Simulation summary

With rev-vdW-DF2, we obtain for PbCa₂Cl₆ (space group P3̄1m) (biaxial ε∥ = +1.5%, (0001) plane) a V/N of 29 Å3/atom.
Calculations on AlIn₇Sb₈ (space group Pmm2) with PET-OMAD-S (machine-learned potential) yield a V/N of 26 Å3/atom.
When TiAg (P4/mmm) is measured, the volume is 17.17 Å³/atom (diffraction). With PET-OMat-S (machine-learned potential), we obtain for TiAg (space group P4/mmm) a V/N of 17 Å3/atom.
Calculations on FeWB₂ (space group Pnma) with PBEsol yield a V/N of 9 Å3/atom.
With r²SCAN+rVV10, we obtain for Sn₂MgBr₆ (space group C2/m) a V/N of 31 Å3/atom.
Calculations on C₁₂H₆S₆ (space group C2/c) with r²SCAN+D3(BJ) yield a V/N of 14 Å3/atom.
In the lab, C4H7I2NS2 (Cc) shows a volume of 15.58 Å³/atom (293 K, diffraction). Calculations on C₄H₇I₂NS₂ (space group Cc) with r2SCAN yield a V/N of 16 Å3/atom.
Calculations on TlPdSr (space group P6̄2m) with AM05 yield a V/N of 25 Å3/atom.
With r²SCAN+D3(BJ)-ATM, we obtain for Al₆Sn₄TiHf (space group I4̄2m) a V/N of 19 Å3/atom.
Calculations on FeV₃Nb₂ (space group R3̄m) (biaxial ε∥ = -1.6%, (0001) plane) with SevenNet-0 (machine-learned potential) yield a V/N of 14 Å3/atom.
Experiment gives PbSiO3 (P2/c) a volume of 14.79 Å³/atom (diffraction). With r2SCAN, we obtain for alamosite (PbSiO₃) a V/N of 15 Å3/atom.
Calculations on Zn₃Cd₃Se₅Te (space group P3m1) with LDA+U yield a V/N of 25 Å3/atom.
With rev-vdW-DF2, we obtain for ZnS₂C₂O₆F₆ (space group R3̄) a V/N of 13 Å3/atom.
Calculations on MnHgSSe (space group Cm) with PBEsol yield a V/N of 25 Å3/atom.
With rVV10, we obtain for C₆H₆Se₄ (space group P2₁) (under 1 GPa pressure) a V/N of 13 Å3/atom.
When unstrained TiSi2 (Fddd) is measured, the volume is 14.14 Å³/atom (diffraction). Calculations on C40 TiSi₂ (space group P6₂22) (biaxial ε∥ = +2%, (101̄0) plane) with r2SCAN yield a V/N of 14 Å3/atom.